Computed values

compound & symmetry & case & method & remark & result & lab value \\
\hline
Bi3SbSeTe5 & Cm & (010) surface, 6.5 Å film & DFT (PBE) & doubtful: the cell's symmetry or starting geometry may have kept it from a lower structure & calculated smallest direct gap 0.885 eV & - \\
tetragonal PtCo2Fe3 & P4/mmm & - & SevenNet-0 (machine-learned potential) & - & elastic constant C44 85.87 GPa; Poisson's ratio (Hill average) 0.315; longitudinal speed of sound in a polycrystal 4.420 km/s; transverse speed of sound in a polycrystal 2.295 km/s; elastic Debye temperature 332.4 K & - \\
α-cristobalite GeO2 & P41212 & (100) surface, 9.9 Å film & DFT (PBE) & - & calculated smallest direct gap 3.100 eV & bulk GeO2 (rutile, P42/mnm): band gap = 4.6 eV (single crystal, spectroscopic ellipsometry) \\
Co2Cu3 & R-3m & Ni substituting for Co, 7.14% Ni & DFT (PBE) & - & lattice constant a 2.511 Å; lattice constant c 31.66 Å; mean distance from the doped site to its 12 nearest neighbours 2.533 Å; change in volume per atom -0.121 % & - \\
GaAl2AsSb2 & Imm2 & (010) surface, 19.1 Å film & PET-MAD-S 1.6 (machine-learned potential) & - & surface energy 0.7 J/m² & - \\
trigonal BaSb2O6 (barium antimonate) & P-31m & neutral Va(Sb), 27 atoms per supercell & DFT (PBEsol) & - & net spin moment of the cell 5 μB; largest spin moment on one atom 0.574 μB & - \\
Fe2SeS & - & sheet & DFT (PBE) & - & work function 4.6 eV & - \\
chalcopyrite copper indium diselenide(110) slab & - & slab thickness = 6.2 Å & DFT (PBE) & - & ionization potential 5.2 eV & CuInSe2 (I-42d): ionisation energy = 5.65 eV (single crystal, (011) face, photoelectron spectroscopy) \\